| Crystal | Symmetry | System | Method | Remark | Result | experiment |
|---|---|---|---|---|---|---|
| VPt3SSe7 | P3m1 | - | DFT (PBE) | - | calculated electronic band gap 0.0 eV | - |
| MnNiP | P-62m | - | DFT (PBE) | - | a-axis length 5.861 Å; c lattice constant 3.459 Å; density 7.000 g/cm3; mean nearest-neighbor separation 2.260 Å | - |
| InTeI | P2_1/c | - | rev-vdW-DF2 | - | heat of formation -0.6 eV/atom | - |
| HfTiMoN3 | P3m1 | -3% biaxial strain in the (11-20) plane | DFT (PBEsol) | doubtful | strain energy per atom 29.02 meV per atom | - |
| L12 ScPd3 | Pm-3m | - | PET-MAD-S 1.6 (machine-learned potential) | - | cell volume per atom 16 Å3/atom | volume = 15.50 Å³/atom (diffraction) |
| 3C-GeC | - | - | GLLB-SC | - | effective mass of electrons 0.33 m₀ | - |
| InAlN2 | R3m | - | PET-OMAD-S (machine-learned potential) | - | cell volume per atom 13 Å3/atom | - |
| InGaS2 | P-6m2 | - | SevenNet-0+D3(BJ) (machine-learned potential) | - | elastic constant C44 10.01 GPa | - |